- Ga<sub>4</sub>InAlP<sub>4</sub>As<sub>2</sub> [Cm], (100)-plane biaxial strain: +2%: MACE-MPA-0 (machine-learned potential) average volume per atom 23.3 Å³ per atom
- t-selenium, (0001)-plane biaxial strain: -2%: r2SCAN+D3(BJ) average volume per atom 25.8 Å³ per atom [measured: unstrained Se (P3221): volume = 27.10 Å³/atom (diffraction)]
- AlGaO<sub>3</sub> [R3c], (0001)-plane biaxial strain: -1%: PET-OMat-S (machine-learned potential) average volume per atom 9.3 Å³ per atom
- gamma-Nb4N3 [I4/mmm], +3% biaxial strain in the (100) plane: PET-OMat-S (machine-learned potential) average volume per atom 12.8 Å³ per atom
- silver sulfide [P2<sub>1</sub>2<sub>1</sub>2<sub>1</sub>]: r2SCAN average volume per atom 18.3 Å³ per atom [measured: Ag2S (P21/c): volume = 17.97 Å³/atom (diffraction)]
- ordered Ge<sub>0.5</sub>Si<sub>0.5</sub>O<sub>2</sub> [Cmmm], (001)-plane biaxial strain: -1.5%: rigid-ion Morse (force field) average volume per atom 8.7 Å³ per atom
- TiSi3O8 [C2/m]: MACE-MPA-0 (machine-learned potential) average volume per atom 8.6 Å³ per atom
- VPb<sub>2</sub>AlO<sub>6</sub> [Amm2]: LDA average volume per atom 11.2 Å³ per atom
- MoGeSi [I4mm]: PET-OMat-S (machine-learned potential) average volume per atom 14.4 Å³ per atom
- SnSiGeO<sub>6</sub> [P2]: MACE-MPA-0 (machine-learned potential) average volume per atom 17.6 Å³ per atom
- In4Al2As5Sb [Cm], -2% biaxial strain in the (100) plane: PET-OMAD-S (machine-learned potential) average volume per atom 26.6 Å³ per atom
- Pd<sub>2</sub>PtTiGe<sub>2</sub> [P2/m]: PET-OMAD-S (machine-learned potential) average volume per atom 15.0 Å³ per atom